Calculated properties

Q: What does r²SCAN give for BeHg₂Se₅Zn₂ (I-4m2, No. 119) (+2.4% uniaxial strain along [100], other dimensions held)?
A: The energy relative to the unstrained structure is 4.072 meV atom⁻¹ and the uniaxial stress (+ tensile, − compressive) is 2.222 GPa.

Task: estimate the PBEsol result for Ni₆WZn (P4/mmm, No. 123) (+1% biaxial strain in the (001) plane).
Answer: minimum optical phonon frequency ω_min at the Γ point (imaginary modes negative) 137.2 cm⁻¹

Task: estimate the HSEsol+SOC result for barium hexafluorogermanate (R-3, No. 148) (remark: doubtful).
Answer: harmonic mean of the directional hole effective masses 5.122 mₑ

Q: What does HSE06 give for Ir₄NiSi₂ (R-3m, No. 166) (+4.5% biaxial strain in the (0001) plane)?
A: The calculated bandgap energy is 0.00 eV.

Task: estimate the PET-OMat-S (machine-learned potential) result for Ag₂YZn₂ (I4/mmm, No. 139) (+2.4% biaxial strain in the (110) plane, other dimensions held).
Answer: energy relative to the unstrained structure 11.37 meV atom⁻¹ and mean in-plane normal stress in the tension-positive convention 3.615 GPa

Task: estimate the optB88-vdW result for Au₂SiTe₄Zn (I-42m, No. 121) (remark: without LO-TO splitting).
Answer: ω_max(Γ) 302 cm⁻¹

Task: estimate the PET-MAD-S 1.6 (machine-learned potential) result for CdHg3Te4 (R3m) (at 0.5 GPa).
Answer: volume per atom 35.0 A^3/atom

Q: What does r²SCAN give for KNa₂Sb (Fm-3m, No. 225)?
A: The volume per atom is 28.6 A^3/atom.

Q: What does PBEsol give for ordered Mg₀.₅Zn₀.₅O (I-42d, No. 122)?
A: The ΔH_f is -2.05 eV/atom.

Q: What does r²SCAN give for ordered SnCdSe₀.₅Te₁.₅ (Pm, No. 6)?
A: The Sn–neighbour distance averaged over the 3 closest atoms is 3.007 Å.

Q: What does HSE06+D3 give for C2BrNO (P-1)?
A: The calculated minimum vertical band gap is 4.589 eV.

Q: What does MACE-MPA-0 (machine-learned potential) give for Ni₄ScTi (F-43m, No. 216) (remark: without LO-TO splitting)?
A: The ω_max(Γ) is 338 cm⁻¹.

Q: What does TASK give for I₅KLi₃Tl (Cm, No. 8)?
A: The harmonic mean of the directional hole effective masses is 2.173 mₑ.

Task: estimate the PET-MAD-S 1.6 (machine-learned potential) result for Cs₂F₄Sr (I4/mmm, No. 139) (at 2 GPa).
Answer: minimum optical phonon frequency ω_min at the Γ point (imaginary modes negative) 44.05 cm⁻¹

Task: estimate the r²SCAN result for AgCuSc₂Se₄ (I-42m, No. 121) (-0.75% uniaxial strain along [001]).
Answer: static relative permittivity 10.0

Q: What does SevenNet-l3i5 (machine-learned potential) give for Ta2AgPdAl2 (C2/m)?
A: The minimum optical phonon frequency ω_min at the Γ point (imaginary modes negative) is 41.36 cm⁻¹.

Q: What does PBEsol+DMFT give for MoCrB2 (Amm2)?
A: The largest screened d-shell local moment in the paramagnetic phase is 0.304 Bohr magnetons, the largest equal-time local magnetic moment of any d shell is 1.909 Bohr magnetons and the quasiparticle mass renormalisation is 1.241.

Q: What does HSE06 give for Cd₂CoSn (P6₃/mmc, No. 194)?
A: The minimum optical phonon frequency ω_min at the Γ point (imaginary modes negative) is 65.69 cm⁻¹.

Task: estimate the HISS result for WMo2 (P-1) (-3% biaxial strain in the (010) plane).
Answer: calculated bandgap energy 0.00 eV

Experimentally, Ba2ClCuO2 (R-3m) has a volume of 24.99 Å³/atom (diffraction).
Task: estimate the LDA+U result for Ba₂ClCuO₂ (R-3m, No. 166).
Answer: volume per atom 23.3 A^3/atom

Task: estimate the r²SCAN result for Hf₂SnZn₂ (Cmmm, No. 65).
Answer: ΔH_f -0.29 eV/atom

Q: What does PBEsol give for NaKTl2Br4 (Cmmm) (remark: doubtful)?
A: The electron effective mass m* is 0.30 mₑ.

Task: estimate the r²SCAN result for As₃Nb₃PSb₂Ta₃ (C2, No. 5) (-2.25% biaxial strain in the (001) plane) (remark: without LO-TO splitting).
Answer: ω_max(Γ) 348 cm⁻¹

Task: estimate the HSE06 result for HgNa₂Se₄Si (I-42m, No. 121).
Answer: minimum optical phonon frequency ω_min at the Γ point (imaginary modes negative) 32.60 cm⁻¹